Q: What does DFT-r2SCAN give for the Ge_Sn defect in MgTl2SnS4 (space group I-42m) (1 in 4)?
A: The computed largest eigenvalue gap in the neighborhood of the Fermi level is 1.194 eV and the computed highest occupied to lowest unoccupied eigenvalue gap is 1.194 eV.

Task: estimate the optB88-vdW result for the Mg_In defect (site 2 of 4) in In4Al4P3As5 (space group Cm) (1 in 8).
Answer: computed largest eigenvalue gap in the neighborhood of the Fermi level 1.000 eV and computed highest occupied to lowest unoccupied eigenvalue gap 0.000 eV

Q: What does DD-PBE0 give for Ga substituting for In (6-fold site) in Ba2In2O5 (space group Ima2) (1 in 8)?
A: The computed largest eigenvalue gap in the neighborhood of the Fermi level is 2.812 eV and the computed highest occupied to lowest unoccupied eigenvalue gap is 2.812 eV.
Experiment gives Ba2In2O5 (Ima2) an optical gap of 2.94 eV (at an unstated temperature, by diffuse reflectance spectroscopy, on a polycrystal).

Task: estimate the DFT-r2SCAN result for P substituting for O in ZnAl2O4 spinel (space group Fd-3m) (1 in 16).
Answer: computed largest eigenvalue gap in the neighborhood of the Fermi level 2.234 eV and computed highest occupied to lowest unoccupied eigenvalue gap 0.000 eV

Task: estimate the DFT-HSE06 result for the Va_Te^× defect (site 6 of 6) in CdZn3STe3 (space group Pm) (32-atom cell).
Answer: computed largest eigenvalue gap in the neighborhood of the Fermi level 1.753 eV and computed highest occupied to lowest unoccupied eigenvalue gap 1.753 eV

Q: What does GW (G0W0 from r2SCAN) give for the W_Si defect in zircon (ZrSiO4) (1 in 6)?
A: The computed largest eigenvalue gap in the neighborhood of the Fermi level is 3.253 eV and the computed highest occupied to lowest unoccupied eigenvalue gap is 2.467 eV.
Measurements on undoped ZrSiO4 (body-centred tetragonal, I41/amd) find a band gap of 6.5 eV (approximate).

Q: What does r2SCAN0 give for In6As5Sb (space group C2)?
A: The computed largest eigenvalue gap in the neighborhood of the Fermi level is 1.220 eV and the computed highest occupied to lowest unoccupied eigenvalue gap is 1.220 eV.

Q: What does SCAN0 give for Cd5ZnS5Te (space group P3m1)?
A: The computed largest eigenvalue gap in the neighborhood of the Fermi level is 1.434 eV and the computed highest occupied to lowest unoccupied eigenvalue gap is 1.434 eV.

Q: What does HSE06+D3(BJ) give for Ga2SeS (space group P-6m2)?
A: The computed largest eigenvalue gap in the neighborhood of the Fermi level is 1.970 eV and the computed highest occupied to lowest unoccupied eigenvalue gap is 1.970 eV.

Q: What does PBE0 give for ZnAu2F8 (space group P2_1/c)?
A: The computed largest eigenvalue gap in the neighborhood of the Fermi level is 4.687 eV and the computed highest occupied to lowest unoccupied eigenvalue gap is 4.687 eV.

Q: What does r2SCAN+rVV10 give for the Pd_P defect in Ag3PSe4 (space group Pmn2_1) (1 in 4)?
A: The computed largest eigenvalue gap in the neighborhood of the Fermi level is 0.296 eV and the computed highest occupied to lowest unoccupied eigenvalue gap is 0.000 eV.

Task: estimate the DD-RSH-CAM result for the Cl_As defect in chalcopyrite MgSiAs2 (space group I-42d) (3.12% Cl) (remark: doubtful: the cell's symmetry or starting geometry may have kept it from a lower structure).
Answer: computed largest eigenvalue gap in the neighborhood of the Fermi level 0.959 eV, computed highest occupied to lowest unoccupied eigenvalue gap 0.959 eV, net spin magnetisation per cell 2 Bohr magnetons and maximum site-projected spin moment 0.234 Bohr magnetons
Experiment gives undoped MgSiAs2 (I-42d) a band gap of 1.83 eV.